Computed values

Q: What does GW (G0W0@PBE) give for 2H-silicon carbide (under biaxial strain of +2.4% in the (10-10) plane)?
A: The computed electronic band gap is 2.94 eV.
Experimentally, unstrained SiC (2H, P63mc) has a band gap of 3.3 eV (indirect).

Task: estimate the PET-OMat-S (machine-learned potential) result for intermetallic MgY4ScRu2 (R-3m, No. 166).
Answer: bulk elastic modulus 69 GPa

Q: What does MACE-MPA-0 (machine-learned potential) give for HfSnSi2O8 (I-4m2, No. 119)?
A: The stiffness matrix element C44 is 85.30 GPa.

Q: What does HSE06@PBE give for W3MoO12 (Amm2) (remark: doubtful: the step to a band edge, which was taken from another method's bands, may not hold here)?
A: The computed electronic band gap is 1.89 eV.

Task: estimate the SevenNet-l3i5 (machine-learned potential) result for Ni8GeSi7 (R3).
Answer: bulk elastic modulus 173 GPa

Q: What does GGA-PBE give for Sc2AlGaO6 (Cm) (-1.2% biaxial strain in the (010) plane)?
A: The volume per atom is 11.1 Å^3/atom.

Q: What does MACE-MPA-0 (machine-learned potential) give for CoPt3Si8 (cobalt platinum silicide) (Pmmm, No. 47)?
A: The bulk elastic modulus is 149 GPa.

Task: estimate the GGA-PBEsol result for Cd2HgZn3Te6 (cadmium mercury zinc telluride) (P3m1, No. 156) (10% unlike-species pairs, P3m1 ordering).
Answer: volume per atom 31.1 Å^3/atom

Task: estimate the GGA-PBEsol result for Mg3Zn5O8 (P3m1) (P3m1 order with 38% unlike pairs).
Answer: relative energy vs. the P3m1 ordering with 25% heteroatomic pairs -2.175 meV/atom

Task: estimate the PBE+D3(BJ) result for Ga6AlInP8 (gallium aluminum indium phosphide) (Pm, No. 6) (+0.8% uniaxial strain parallel to [010]).
Answer: mh* (harmonic average over directions) 0.210 m₀

Q: What does GGA-PBEsol give for Hg3ZnSe2TeS (Pm, No. 6)?
A: The volume per atom is 27.7 Å^3/atom.

Task: estimate the PET-OMat-S (machine-learned potential) result for intermetallic Pd3Zn3Al2 (Pmm2, No. 25) (under an applied pressure of 12 GPa).
Answer: volume per atom 13.6 Å^3/atom

Q: What does r²SCAN give for ordered InP0.5As0.5 (P3m1, No. 156)?
A: The CBM effective mass is 0.06 m₀.

Task: estimate the GGA-PBEsol result for hcp cadmium metal (P63/mmc, No. 194).
Answer: volume per atom 20.7 Å^3/atom
In experiments on Cd (P63/mmc), the volume is 21.59 Å³/atom (diffraction).

Task: estimate the vdW-DF-C09 result for LiFeAs2O7 (C2).
Answer: net magnetic moment μ 0.45 μB/atom

Q: What does LDA give for 3C-gallium(III) phosphide (under biaxial strain of +2% in the (110) plane, other dimensions fixed)?
A: The CBM effective mass is 0.18 m₀.
Experiment gives unstrained GaP (zincblende, F-43m) an electron mass of 0.35 m_e.

Q: What does GGA-PBEsol give for intermetallic FePdNiPt (P4/mmm, No. 123)?
A: The volume per atom is 13.1 Å^3/atom.

Q: What does GGA-PBEsol give for magnesium plumbide (Fm-3m, No. 225) (at the lattice parameters of Mg2Sn) (remark: doubtful)?
A: The density of states within about 0.2 eV of the Fermi energy is 0.079 states/eV per atom.

Task: estimate the GGA-PBEsol result for intermetallic Re2AgAl (P4/mmm, No. 123).
Answer: density of states within about 0.2 eV of the Fermi energy 0.853 states/eV per atom and average Fermi velocity 4.362 10⁵ m/s

Q: What does BLYP give for RuCo2PtSi4 (ruthenium cobalt platinum silicide) (R-3m, No. 166) (remark: doubtful: it includes the strain energy of another functional's geometry)?
A: The ΔEf is -0.04 eV per atom.

Q: What does GGA-PBE give for Pb3ZnSe4 (lead zinc selenide) (R-3m, No. 166)?
A: The computed minimum vertical band gap is 0.261 eV.

Q: What does r²SCAN give for ZrO2 (P42/nmc) (+1.5% shear strain between [001] and [100])?
A: The CBM effective mass is 0.85 m₀.

Task: estimate the GGA-PBEsol result for ordered Zr0.2Ti0.8N (R-3m, No. 166).
Answer: volume per atom 9.8 Å^3/atom

Task: estimate the LDA result for NbMoSe3S (P3m1, No. 156) (under biaxial strain of +3% in the (0001) plane, other dimensions fixed).
Answer: DOS(EF) 0.539 states/eV per atom

Q: What does LDA give for Al2PCl (R-3m, No. 166)?
A: The density of states within about 0.2 eV of the Fermi energy is 0.406 states/eV per atom.

Q: What does PBE+D3(BJ) give for ordered Ge0.5Si0.5C (R3m, No. 160)?
A: The volume per atom is 15.2 Å^3/atom.

Q: What does SCAN give for Pd3Cd3Sb2 (palladium cadmium antimonide) (Pm, No. 6) (under biaxial strain of +3% in the (010) plane) (remark: doubtful: it includes the strain energy of another functional's geometry)?
A: The E_strained − E_unstrained is -0.825 meV/atom.

Task: estimate the r²SCAN+D4 result for InGaAl4As6 (C222) (remark: doubtful: the result may have an error that comes from the set-up or the analysis).
Answer: CBM effective mass 0.19 m₀

Q: What does GGA-PBE give for CuAu-ordered GaP0.5As0.5 (under biaxial strain of -1% in the (100) plane) (remark: doubtful)?
A: The εs is 14.6.

Task: estimate the PET-MAD-S 1.6 (machine-learned potential) result for CSi7 (P3m1, No. 156) (remark: without LO-TO splitting).
Answer: ω_max(Γ) 749 cm^-1

Task: estimate the r²SCAN result for Zn4TeSeS2 (Cm, No. 8).
Answer: ΔEf -0.79 eV per atom

Task: estimate the PBE+D3(BJ) result for ReSSe (P63mc, No. 186) (at the lattice parameters of WSSe).
Answer: computed electronic band gap 0.00 eV
In the lab, unstrained ReSSe (alloy, P-1) shows an optical gap of 1.39 eV (exciton peak in optical absorption).